DFT results

Formula; Symmetry; Case; Theory; Remark; Result; experiment
SrMnCO2; Pmmm; -1% uniaxial deformation along [100]; PBEsol; -; net magnetic moment μ 0.00 μB per atom; -
TiZr2HfSi4; Pmm2; -; PBE; -; atomic volume 17.4 Å^3/atom; -
Hg2Zn2SeTe3; Pm; -1% (001) biaxial strain; PBE; -; atomic volume 30.9 Å^3/atom; -
InN; -; -; GFN1-xTB (tight binding); -; "c44 22.85 GPa; ν (Hill average) 0.335; Vickers hardness HV from an empirical formula 4.312 GPa; isotropic aggregate VP 4.326 km/s; isotropic aggregate VS 2.156 km/s; θD from the mean sound velocity 277.9 K"; "Knoop hardness 1140 kgf/mm², or 11.18 GPa (wurtzite), Debye temperature 660 K (calorimetric, fit over narrow temperature range, heat capacity Debye fit); InN (P63mc): C44 55 GPa (film, grazing-incidence inelastic x-ray scattering)"
Cd2STe; P-4m2; -; r2SCAN; -; electron effective mass 0.10 m0; -
MoTe2; -; 2D slab; RPBE; -; ionization potential (IP) 4.79 eV; -
GeSSe; P3m1; -; r2SCAN+rVV10; -; electron effective mass 0.31 m0; -
MoPtS4; C2/m; -; LDA; -; DOS near EF (about ±0.2 eV) 0.511 states/eV per atom; -
CaBrCl; P2/m; -; PBE; -; "mean clamped-ion dielectric constant 3.028; zero-frequency electronic refractive index (directional average) 1.740"; -
NaAgCl2; P4/mmm; -; PBE; -; static dielectric constant ε0 11.5; -
Mn2GaAlGe2; P4mm; -0.8% (110) biaxial strain; PBEsol; -; "unit cell dimension a 3.872 Å; unit-cell parameter c 5.746 Å; volumetric mass density 6.782 g/cm3; ⟨dNN⟩ 2.491 Å; shortest Ge–neighbor distance in the first coordination shell 2.485 Å; first-shell Ge bond distance (max.) 2.759 Å"; -
RuNiGeSi; Pm; -2% (001) biaxial strain; MACE-MPA-0 (machine-learned potential); -; "energy relative to the unstrained structure 9.175 meV per atom; average of the two in-plane principal stresses (tension taken as positive) -5.502 GPa"; -
Ca2CoTe3O9; P-1; -; PBE+U; -; largest on-site spin moment 2.720 μB; -
SnO; -; 2D slab, in-plane strain: +2.4%, biaxial; rSCAN; -; EA 2.48 eV; -
PbZrN2; P3m1; at 6 GPa; PET-OMAD-S+D3(BJ) (machine-learned potential); -; atomic volume 17.1 Å^3/atom; -
Zn3P2O8; C2/c; +2.4% uniaxial strain along [010], other dimensions held; PBE; -; electron effective mass 0.44 m0; -
WMoS2Se2; P3m1; -2.4% biaxial strain in the (0001) plane; PBE+D3(BJ); -; "lowest zone-centre optic mode frequency (negative when imaginary) 31.52 cm⁻¹; mean clamped-ion dielectric constant 12.98; zero-frequency electronic refractive index (directional average) 3.603"; -
h-BN; P63/mmc; -4.5% biaxial strain in the (0001) plane; HSE06@PBE; -; calculated band-gap energy 5.23 eV; unstrained BN (h-BN, P63/mmc): band gap 6.1 eV
NbSiAs; P4/nmm; -; AM05; -; DOS near EF (about ±0.2 eV) 0.197 states/eV per atom; -
La2PdNiSi4; Amm2; -; PBEsol; -; E_f -0.76 eV per atom; -
GeSc4Te7; P-3m1; -; PBE0; -; calculated direct band gap 2.461 eV; -
SiGe2N4; P2_1/m; -; PBEsol; -; atomic volume 11.7 Å^3/atom; -
Mo6PtAl; Pm-3; -1.5% uniaxial deformation along [110]; PBEsol; -; atomic volume 15.0 Å^3/atom; -
TiSe2; -; 2D slab; RPBE; -; "DOS near EF (about ±0.2 eV) 0.236 states/eV per atom; average in-plane Young's modulus of the sheet 58.98 N/m"; -
AuNiB; Pmn2_1; -; PBE; -; "volumetric mass density 12.02 g/cm3; ⟨dNN⟩ 2.090 Å; unit cell dimension a 3.319 Å; unit-cell edge length b 3.949 Å; unit-cell parameter c 5.619 Å; mean distance between the gold site and the 3 closest atoms 2.271 Å"; -
SnGeSi2O8; Cmmm; -0.8% (001) biaxial strain; optB88-vdW; -; directionally averaged hole effective mass (harmonic mean) 1.423 m0; -
NaAgSn; P63/mmc; -; PBE; -; E_f -0.13 eV per atom; -
Al6P5As; P3m1; -; PET-OMAD-S (machine-learned potential); -; lowest zone-centre optic mode frequency (negative when imaginary) 53.55 cm⁻¹; -
BaSeS; Cc; -; LDA; without LO-TO splitting; highest optical phonon frequency at Γ 328 cm⁻¹; -
GeVS2Se2; -; 2D slab; PBEsol; -; work function φ 5.51 eV; -
BiPb2NbO6; Pmm2; -; LDA; doubtful: it includes the strain energy of another functional's geometry; E_f -1.91 eV per atom; -
PbSnS2; R-3m; -; rev-vdW-DF2; -; "volumetric mass density 6.344 g/cm3; ⟨dNN⟩ 2.929 Å; unit cell dimension a 4.163 Å; unit-cell parameter c 20.40 Å; shortest interatomic distance involving Pb 2.976 Å"; PbSnS2 (teallite, Pnma): density 6.501 g/cm³